Computed values

DFT-r2SCAN run on CsRb2PuF6 (space group No. 14) finished: atomic volume = 23 Å³/atom
DFT-r2SCAN run on Y2O2S (space group Immm) finished: atomic volume = 19 Å³/atom
DFT-r2SCAN run on albite (NaAlSi3O8) finished: atomic volume = 13 Å³/atom [measured: volume 12.77 Å³/atom (diffraction)]
r²SCAN+rVV10 run on Ca2MgBr6 (space group No. 12) finished: atomic volume = 30 Å³/atom
DFT-r2SCAN run on Ca5AgGa4 (space group No. 123) finished: atomic volume = 24 Å³/atom
DFT-r2SCAN run on Rb2CdO2 (space group Pbcn) finished: atomic volume = 21 Å³/atom
DFT-r2SCAN run on TlPt3O4 (space group No. 225) finished: atomic volume = 14 Å³/atom
DFT-r2SCAN run on La2ZnGa7 (space group P-4m2) finished: atomic volume = 20 Å³/atom
DFT-r2SCAN run on Rb5ScO4 (space group No. 59) finished: atomic volume = 24 Å³/atom
DFT-r2SCAN run on LuThS2 (space group R-3m) finished: atomic volume = 21 Å³/atom
DFT-r2SCAN run on La2Pd5Ga5 (space group No. 47) finished: atomic volume = 18 Å³/atom
DFT-r2SCAN run on Pt(PO4)(OH) (space group P-1) finished: atomic volume = 11 Å³/atom
DFT-r2SCAN run on Sr2Pd12Si7 (space group No. 174) finished: atomic volume = 16 Å³/atom
DFT-r2SCAN run on CaLa3In4 (space group No. 123) finished: atomic volume = 30 Å³/atom
DFT-r2SCAN run on Ba2RhPt3Ga4 (space group No. 115) finished: atomic volume = 21 Å³/atom
DFT-r2SCAN run on HfPd6In (space group P4/mmm) finished: atomic volume = 16 Å³/atom
DFT-r2SCAN run on LaIn7 (space group No. 225) finished: atomic volume = 27 Å³/atom
DFT-r2SCAN run on AcBeGaO4 (space group No. 82) finished: atomic volume = 14 Å³/atom
DFT-r2SCAN run on CeAuAl (space group No. 62) finished: atomic volume = 22 Å³/atom
r²SCAN+rVV10 run on Ta2VSe6 (space group C2/m) finished: atomic volume = 23 Å³/atom
r²SCAN+U+rVV10 run on VI2Br (space group C2/m) finished: atomic volume = 33 Å³/atom
DFT-r2SCAN run on LiPb2OsO6 (space group No. 14) finished: atomic volume = 13 Å³/atom
DFT-r2SCAN run on Sc2NiSi3 (space group No. 69) finished: atomic volume = 16 Å³/atom
DFT-r2SCAN run on CaGa2Al2 (space group No. 139) finished: atomic volume = 20 Å³/atom [measured: volume 20.16 Å³/atom (diffraction)]
DFT-r2SCAN run on Sc2ZrCo2 (space group No. 127) finished: atomic volume = 18 Å³/atom
r²SCAN+U+rVV10 run on NaScCrCl6 (space group No. 15) finished: atomic volume = 24 Å³/atom
r²SCAN+rVV10 run on CsUSe2 (space group R-3m) finished: atomic volume = 34 Å³/atom
r²SCAN+rVV10 run on Zn3MnTe4 (space group No. 215) finished: atomic volume = 29 Å³/atom
DFT-r2SCAN run on ScMn2Ga4 (space group No. 139) finished: atomic volume = 16 Å³/atom
DFT-r2SCAN run on Pd3AuZn4 (space group No. 123) finished: atomic volume = 14 Å³/atom
r²SCAN+rVV10 run on La4Bi2PS (space group Imma) finished: atomic volume = 31 Å³/atom
DFT-r2SCAN run on MgAl2B28 (space group No. 8) finished: atomic volume = 8 Å³/atom